Formula, Symmetry, Case, Theory, Result, experiment
ZrNBr, -, "ultrathin sheet, two layers, parallel, Br over Zr", PBE+D3(BJ), interlayer binding energy Eb of the two sheets 0.302 J/m², -
body-centered cubic Nb, -, -, PBE, cell volume per atom 18.1 Å3/atom, volume = 18.56 Å³/atom (diffraction)
CuTaO3, R-3c, -, PBEsol, calculated VBM–CBM gap 0.63 eV, "band gap = 2.23 eV (powder, diffuse reflectance)"
InGaO3 II, -, -, WC, enthalpy of formation -1.77 eV/atom, -
WMoS4, P-6m2, -, LDA, cell volume per atom 17.1 Å3/atom, -
WSe2, -, "ultrathin sheet, two layers, parallel, Se over W", rev-vdW-DF2, electron affinity (EA) 3.88 eV, -
SnS2, -, "sheet, two layers, parallel, S over Sn", MACE-MPA-0+D3(BJ) (machine-learned potential), interlayer binding energy Eb of the two sheets 0.387 J/m², -
TiTa2VC2, Pm, -, optB88-vdW, average DOS within approximately ±0.4 eV of the Fermi level 0.463 states/eV per atom, -